PET-OMat-S (machine-learned potential) predicts that WCrFe [#74] (remark: without LO-TO splitting) has a top zone-centre optical mode of 355 1/cm.

LDA gives CaMgCo2Si2 [#164] (at 9 GPa) a net magnetic moment μ of 0.00 Bohr magnetons per atom.

HSE06 predicts that Pb3SnMgTe5 [#160] has a calculated bandgap of 0.77 eV.

HSE06 gives GdHO2 [P21/m] a net magnetic moment μ of 1.75 Bohr magnetons per atom.

RPA@PBEsol gives CrRu4 [#87] (remark: doubtful: it includes the strain energy of another functional's geometry) a ΔH_f of 0.10 eV/atom.

rev-vdW-DF2 predicts that Ba5Sr3Ca2Zn2 [I4mm] (I4mm order with 47% unlike pairs) (remark: doubtful: it includes the strain energy of another functional's geometry) has a ΔH_f of -0.09 eV/atom.

PET-MAD-S 1.6 (machine-learned potential) predicts that ScHfN [#187] (at 10 GPa) has a V/N of 14.3 Å^3/atom.

evGW0@PBEsol predicts that SrPbSnO4 [Cmcm] (on the lattice of SrCaSnO4) has a calculated minimum vertical band gap of 4.135 eV.

WC predicts that MnAl4 [I4/m] has an average DOS within approximately ±0.2 eV of the Fermi level of 0.515 states/eV per atom, a spin polarization near E_F of -27.98 % and a maximum local spin moment of 1.442 μB.

HSE06 predicts that Pb3In2O6 [#139] has a threshold energy for strong absorption (10 per micrometer) of 3.002 eV, a reflectance (589 nm) of 18.80 %, a real refractive index (589 nm) of 2.531, an extinction coefficient at 589 nm of 0.000, a real refractive index (193 nm) of 1.950 and an extinction coefficient at 193 nm of 1.259.

PET-OMat-S (machine-learned potential) gives Hf3AlN [#63] a ΔH_f of -0.99 eV/atom.

PBEsol gives KHg4Bi3 [#123] a V/N of 31.5 Å^3/atom.

PBEsol gives PtCo5Al6 [Cmmm] (at 2 GPa) an average DOS within approximately ±0.4 eV of the Fermi level of 0.502 states/eV per atom, a spin polarization near E_F of 20.24 % and a maximum local spin moment of 0.314 μB.

r²SCAN gives Tl3NbO4 [#121] an effective mass of electrons of 0.83 m0.

SCAN+rVV10 predicts that Pb5STe2Se2 [#44] (+0.5% uniaxial strain along [010]) has a calculated minimum vertical band gap of 0.540 eV.

rSCAN predicts that ordered Zn0.5Cd0.5Te [#115] has a calculated minimum vertical band gap of 1.322 eV.

PBEsol+DMFT gives V2FeCo3 [#5] a largest paramagnetic-state d-shell local moment at long times of 1.084 μB, a largest instantaneous d-shell magnetic moment of 2.031 μB and a quasiparticle mass enhancement factor m*/m_b of 1.813.

DSH predicts that elpasolite Cs2AgBiCl6 has a calculated bandgap of 4.05 eV. Experiment gives it a band gap of 2.77 eV (cubic double perovskite, powder, optical absorption).

LDA gives Tl2CdGeO4 [#82] an orientationally averaged effective hole mass (harmonic average) of 1.245 m0.

optB88-vdW predicts that Hf4FeCu3 [#123] has an average DOS within approximately ±0.2 eV of the Fermi level of 1.058 states/eV per atom, a spin polarization near E_F of 3.90 % and a maximum local spin moment of 0.855 μB.

r²SCAN predicts that Ni3PtCu3 [R3m] (remark: doubtful: it includes the strain energy of another functional's geometry) has a ΔH_f of 0.05 eV/atom.

PBEsol gives WSb4 [#15] a bulk elastic modulus of 74 GPa.

HSE06+BSE predicts that CSe2 [#136] (+0.75% shear strain between [110] and [001]) has a binding energy of the lowest zero-momentum exciton of 2.233 eV.

vdW-DF-cx gives tetradymite-type Sb2SeTe2 [R-3m] (-2% biaxial strain in the (11-20) plane) a V/N of 30.1 Å^3/atom. In experiments on unstrained Sb2SeTe2 (R-3m), the volume is 30.32 Å³/atom (302 K, diffraction).

HISS predicts that TlPrCdSe3 [#63] (on the lattice of CsPrCdSe3) has a maximum local spin moment of 1.994 μB.

r²SCAN gives La6Bi3PTe2 [#12] a mass density of 7.017 g/cm^3, an average nearest-neighbour interatomic distance of 3.168 Å, a unit cell dimension a of 20.02 Å, a unit-cell parameter b of 4.593 Å, a lattice parameter c of 9.223 Å and a lattice angle β of the conventional cell of 102.9 degrees.

MACE-MPA-0 (machine-learned potential) gives TiNb2Mo [#71] a ΔH_f of -0.06 eV/atom.

PBEsol+DMFT predicts that RhCo6 [#12] has a largest paramagnetic-state d-shell local moment at long times of 0.857 μB, a largest instantaneous d-shell magnetic moment of 1.666 μB and a quasiparticle mass enhancement factor m*/m_b of 2.361.

HSE06 predicts that Zr2Ti2CN3 [#160] has a calculated bandgap of 0.00 eV.

r2SCAN+rVV10 predicts that IrSF [#156] has an orientationally averaged effective hole mass (harmonic average) of 0.914 m0.

PBEsol gives In3GaPAs3 [#156] (+0.75% biaxial strain in the (0001) plane) a calculated bandgap of 0.00 eV.

r²SCAN predicts that In2Ga3As3Sb2 [#160] (+1.5% uniaxial strain along [0001], other dimensions held) has an average nearest-neighbour interatomic distance of 2.577 Å, a shortest Sb nearest-neighbour distance of 2.641 Å and a longest Sb–X distance (X = first-shell neighbor) of 2.832 Å.